Computed values

## beta-Bi2Ti4O11
CAM-B3LYP results
mean atomic volume: 12.2 A^3/atom
observed: volume 12.24 Å³/atom (diffraction)

## Ca3Ga2O6 (I4/mmm, No. 139), pressure: 6 GPa
LDA results
mean atomic volume: 11.5 A^3/atom